Computed values

Formula	Space group	expt.	Functional	Cell volume per atom [Å³/atom]
orthorhombic NiK2As2	No. 63	volume = 26.32 Å³/atom (diffraction)	PET-OMat-S (machine-learned potential)	27.2
Mo	Im-3m	volume = 15.57 Å³/atom (diffraction)	GGA-PBE	15.8
hexagonal Ni2P	No. 189	volume = 11.17 Å³/atom (diffraction)	GGA-PBEsol	10.8
monoclinic Ga3In3S2Se4	No. 8	-	SevenNet-l3i5+D3(BJ) (machine-learned potential)	26.0
InN	F-43m	InN (P63mc): volume = 15.39 Å³/atom (diffraction)	GGA-PBE	16.1
delafossite AlAgO2	No. 166	AlAgO2 (P63/mmc): volume = 11.09 Å³/atom (diffraction)	GGA-PBEsol	11.0
rhombohedral AlInPSb	No. 160	-	MACE-MPA-0 (machine-learned potential)	27.4
monoclinic Co4Pt2PdNiO8	No. 12	-	MACE-MPA-0 (machine-learned potential)	10.8
hexagonal InSr3N3	No. 176	-	PET-OMat-S+D3(BJ) (machine-learned potential)	20.3
orthorhombic PbGe3SSeTe2	No. 25	-	GGA-PBE	26.9
orthorhombic FeSe2	-	volume = 16.61 Å³/atom (diffraction)	PET-OMat-S (machine-learned potential)	16.6
LaNi2Ge2	I4/mmm	-	GGA-PBEsol	16.9
trigonal Co2Pd	No. 164	-	MEAM (force field)	12.5
LaS	Immm	LaS (Fm-3m): volume = 25.08 Å³/atom (diffraction)	SevenNet-l3i5 (machine-learned potential)	25.4
rhombohedral In2AlYN4	No. 166	-	PW91	12.5
monoclinic In3PAsSb	No. 8	-	r²SCAN	29.6
cubic Fe	No. 225	volume = 11.58 Å³/atom (diffraction)	MEAM (force field)	11.8
cubic ordered Cs0.75K0.25Cl	No. 229	-	GGA-PBE	35.4
orthorhombic MoW2Si6	No. 21	-	PET-OMat-S (machine-learned potential)	13.6
rhombohedral ZnSnSe2	No. 160	-	r2SCAN+D3(BJ)	27.1
orthorhombic Mg6SiGe2	No. 71	-	GGA-PBE	21.8
NiCu	P4/nmm	-	GGA-PBEsol	10.9
NbO2	C2/m	NbO2 (I41/a): volume = 11.72 Å³/atom (diffraction)	CHGNet 0.3.0 (machine-learned potential)	14.0
hexagonal PdBaNaH3	No. 194	-	WC	15.7